DFT results

formula & symmetry & case & measured & theory & remark & highest Γ-point phonon frequency [1/cm] \\
\hline
NbTi$_2$MoB$_4$ & Amm2 & - & - & PET-MAD-S 1.6 (machine-learned potential) & without LO-TO splitting & 673 \\
Ti4O & Pm-3m & on the lattice of Zr4O & - & DFT-HSE06 & without LO-TO splitting & 275 \\
Ni$_3$Sn$_4$ & C2/m & - & - & DFT-PBEsol & without LO-TO splitting & 247 \\
CdGa$_2$Se$_4$ & P$\bar{4}$2m & - & CdGa2Se4 (I-4): highest zone-centre phonon 257 cm⁻¹ (single crystal, room-temperature Raman) & DFT-HSE06 & without LO-TO splitting & 272 \\
orthorhombic tridymite (SiO2) & C2221 & at 3 GPa & SiO2 (rutile (stishovite), P42/mnm) at ambient pressure: highest zone-centre phonon 967 cm⁻¹ (Raman scattering) & DFT-r2SCAN & without LO-TO splitting & 1272 \\
chalcopyrite ZnSiP2 & I-42d & - & highest zone-centre phonon 494 cm⁻¹ (optical phonon spectroscopy) & PET-MAD-S 1.6 (machine-learned potential) & without LO-TO splitting & 467 \\
In$_4$PAsSb$_2$ & P$\bar{4}$m2 & - & - & WC & without LO-TO splitting & 281 \\
VFe$_4$Pd & F$\bar{4}$3m & - & - & DFT-PBEsol & doubtful; without LO-TO splitting & 389 \\
PbSr3S4 & P4/mmm & on the lattice of BaSr3S4 & - & DFT (LDA) & without LO-TO splitting & 233 \\
HfO$_2$ & Pca2$_1$ & - & HfO2 (monoclinic, P21/c): highest zone-centre phonon 774 cm⁻¹ (highest Raman-active mode, Raman spectroscopy) & DFT-r2SCAN & without LO-TO splitting & 753 \\
LiCl & P6$_3$/mmc & - & LiCl (Fm-3m): highest zone-centre phonon 201 cm⁻¹ (film, far-infrared transmission) & DFT-r2SCAN & without LO-TO splitting & 323 \\
CsLi$_2$P & R$\bar{3}$m & - & - & PET-MAD-S 1.6 (machine-learned potential) & without LO-TO splitting & 462 \\
Y$_3$Ir$_2$Pd & P4/mmm & - & - & MACE-MPA-0 (machine-learned potential) & without LO-TO splitting & 179 \\
CO$_2$ & P4$_2$/mnm & - & CO2 (alpha-CO2 (cubic), Pa-3): highest zone-centre phonon 2344 cm⁻¹ (film, 65 K, infrared transmission spectroscopy) & PBEsol+D3(BJ) & without LO-TO splitting & 2332 \\
ScTi$_3$ & Cmcm & - & - & PET-OMat-S (machine-learned potential) & without LO-TO splitting & 257 \\
Nb$_2$Ru & P$\bar{3}$m1 & at a pressure of 4 GPa & - & DFT-PBEsol & without LO-TO splitting & 256 \\